Calculated properties

- CeMgTl [P-62m]: DFT (r2SCAN) maximum integrated spin magnetization within an atomic sphere 1.09 μ_B
- GaTi4Te8 [F-43m]: r2SCAN+rVV10 maximum integrated spin magnetization within an atomic sphere 0.76 μ_B, stabilization energy of the best altermagnetic state over the best competing magnetic state -41 meV per magnetic atom
- Zr4FeNiAs2 [Pm]: DFT (r2SCAN) maximum integrated spin magnetization within an atomic sphere 2.08 μ_B
- YMn2P2 [I4/mmm]: DFT (r2SCAN) maximum integrated spin magnetization within an atomic sphere 2.89 μ_B
- NbFeSi [P2_1/m]: DFT (r2SCAN) maximum integrated spin magnetization within an atomic sphere 2.25 μ_B
- Sc2MnSn2 [C2/m]: DFT (r2SCAN) maximum integrated spin magnetization within an atomic sphere 3.72 μ_B
- Y4Co2InGe4 [C2/m]: DFT (r2SCAN) maximum integrated spin magnetization within an atomic sphere 1.27 μ_B
- SrCaNi(PO4)2 [P-1]: r2SCAN+U maximum integrated spin magnetization within an atomic sphere 1.71 μ_B
- Ba8Al [I4/mmm]: DFT (r2SCAN) maximum integrated spin magnetization within an atomic sphere 0.12 μ_B, average spin splitting in the highest 1 eV of occupied states 0.044 eV, average spin splitting in the lowest 1 eV of unoccupied states 0.043 eV, stabilization energy of the best altermagnetic state over the best competing magnetic state -15 meV per magnetic atom
- Co5Ga2As [Pbam]: DFT (r2SCAN) maximum integrated spin magnetization within an atomic sphere 1.42 μ_B, stabilization energy of the best altermagnetic state over the best competing magnetic state -106 meV per magnetic atom
- Cr2GaC [P6_3/mmc]: DFT (r2SCAN) maximum integrated spin magnetization within an atomic sphere 1.84 μ_B, stabilization energy of the best altermagnetic state over the best competing magnetic state -174 meV per magnetic atom
- YbMn2Sb2 [P-3m1]: r2SCAN+rVV10 maximum integrated spin magnetization within an atomic sphere 4.18 μ_B [experiment: ordered moment 3.6 μB (trigonal CaAl2Si2-type, for Mn, neutron diffraction)]
- Ce2SnO2 [I4/mmm]: DFT (r2SCAN) maximum integrated spin magnetization within an atomic sphere 0.71 μ_B
- FeTiTe3 [P21/m]: r2SCAN+rVV10 maximum integrated spin magnetization within an atomic sphere 3.08 μ_B
- Sr2NbO4 [I4/mmm]: DFT (r2SCAN) maximum integrated spin magnetization within an atomic sphere 0.29 μ_B
- CuMgF6 [R-3]: DFT (r2SCAN) maximum integrated spin magnetization within an atomic sphere 0.60 μ_B
- Ni2VBO6 [Pnma]: r2SCAN+U maximum integrated spin magnetization within an atomic sphere 1.66 μ_B, average spin splitting in the highest 1 eV of occupied states 0.015 eV, average spin splitting in the lowest 1 eV of unoccupied states 0.005 eV, stabilization energy of the best altermagnetic state over the best competing magnetic state 0.5 meV per magnetic atom
- CeAlH6 [R-3m]: DFT (r2SCAN) maximum integrated spin magnetization within an atomic sphere 0.94 μ_B
- Nb2FeIn [P4/mmm]: DFT (r2SCAN) maximum integrated spin magnetization within an atomic sphere 2.00 μ_B
- NiRh2Pt [P4mm]: DFT (r2SCAN) maximum integrated spin magnetization within an atomic sphere 0.85 μ_B
- TlVAsI6 [P312]: r2SCAN+U+rVV10 maximum integrated spin magnetization within an atomic sphere 2.66 μ_B
- MnFe2ZnC [P4/mmm]: DFT (r2SCAN) maximum integrated spin magnetization within an atomic sphere 2.96 μ_B
- Na2MnCl4 [Pbam]: r2SCAN+U maximum integrated spin magnetization within an atomic sphere 4.49 μ_B, average spin splitting in the highest 1 eV of occupied states 0.003 eV, average spin splitting in the lowest 1 eV of unoccupied states 0.002 eV, stabilization energy of the best altermagnetic state over the best competing magnetic state 0.0 meV per magnetic atom
- CrFeAl4 [P4/mmm]: DFT (r2SCAN) maximum integrated spin magnetization within an atomic sphere 2.07 μ_B
- BaWF5 [C2/c]: r2SCAN+U maximum integrated spin magnetization within an atomic sphere 1.47 μ_B, average spin splitting in the highest 1 eV of occupied states 0.009 eV, average spin splitting in the lowest 1 eV of unoccupied states 0.004 eV, stabilization energy of the best altermagnetic state over the best competing magnetic state 0.0 meV per magnetic atom
- K3YOs2O9 [P-3m1]: DFT (r2SCAN) maximum integrated spin magnetization within an atomic sphere 0.26 μ_B
- Ac2CuGaO6 [P4/mmm]: DFT (r2SCAN) maximum integrated spin magnetization within an atomic sphere 0.75 μ_B
- FeIr6Zn [P4/mmm]: DFT (r2SCAN) maximum integrated spin magnetization within an atomic sphere 3.18 μ_B
- BaV2O5 [Pmmn]: r2SCAN+U maximum integrated spin magnetization within an atomic sphere 0.71 μ_B, average spin splitting in the highest 1 eV of occupied states 0.002 eV, average spin splitting in the lowest 1 eV of unoccupied states 0.006 eV, stabilization energy of the best altermagnetic state over the best competing magnetic state 0.1 meV per magnetic atom
- NaFe2Mo2O8(OH)·H2O [Cm]: r2SCAN+U maximum integrated spin magnetization within an atomic sphere 3.44 μ_B, average spin splitting in the highest 1 eV of occupied states 0.040 eV, average spin splitting in the lowest 1 eV of unoccupied states 0.035 eV, stabilization energy of the best altermagnetic state over the best competing magnetic state -0.2 meV per magnetic atom
- MnO(OH) [Pnma]: r2SCAN+U maximum integrated spin magnetization within an atomic sphere 3.31 μ_B, stabilization energy of the best altermagnetic state over the best competing magnetic state -17 meV per magnetic atom
- V6AuSn [Amm2]: DFT (r2SCAN) maximum integrated spin magnetization within an atomic sphere 1.51 μ_B